At the optB88-vdW level, BaGeN2 (P4/nmm, #129) shows a density of states within about 0.2 eV of the Fermi level of 0.371 states/eV per atom.
At the rVV10 level, GeSnO (P3m1, #156) shows a density of states within about 0.2 eV of the Fermi level of 0.589 states/eV per atom and a mean Fermi velocity of 5.835 10⁵ m/s.
In experiments on Mg (P63/mmc), the volume is 23.24 Å³/atom (diffraction). At the DFT-PBEsol level, hcp Mg shows a volume of 22.5 Å³/atom.
At the rev-vdW-DF2 level, Cd3ZnTe4 (Amm2) shows a formation energy of -0.38 eV/atom.